Computed values

Within PBEsol, monoclinic CuZr [Cm, No. 8] (+1% biaxial strain in the (010) plane) is found to have a lattice constant a of 6.463 Å, a lattice constant b of 8.078 Å, a lattice constant c of 5.438 Å, a density of 7.532 g/cm³, a mean distance to the nearest neighbour of 2.615 Å and a shortest distance from Zr to its first shell of neighbours of 2.698 Å. Experimentally, unstrained CuZr (amorphous) has a density of 7.3 g/cm³ (metallic glass).
Within r2SCAN, HfNbN2 [P4/mmm] is found to have a density of states within about 0.2 eV of the Fermi level of 0.416 states/eV per atom and a mean Fermi velocity of 8.709 10⁵ m/s.
Within LDA, rhombohedral NaLaO$_2$ [R-3m, No. 166] is found to have a calculated band gap of 3.70 eV.
CuCd2GaSe4 [I-42m] was studied in PBEsol+D3(BJ), where its formation energy equals -0.42 eV/atom.
Within GLLB-SC, wurtzite CdS is found to have a calculated smallest direct gap of 2.327 eV. Experimentally, it has a band gap of 2.42 eV (hexagonal).
Pd8PI [P-4] was studied in PBE, where its formation energy equals -0.17 eV/atom.
trigonal MgCdZn$_2$S$_4$ [P3m1, No. 156] (-1.5% uniaxial strain along [0001]) was studied in MACE-MPA-0 (machine-learned potential), where its energy relative to the unstrained cell equals 1.406 meV/atom and its uniaxial stress, positive in tension equals -1.325 GPa.
rutile GeO$_2$ [P4$_2$/mnm, No. 136] (at 5 GPa) was studied in rigid-ion Morse (force field), where its volume equals 9.2 Å³/atom. Experiment gives GeO2 (P42/mnm) at ambient pressure a volume of 9.22 Å³/atom (diffraction).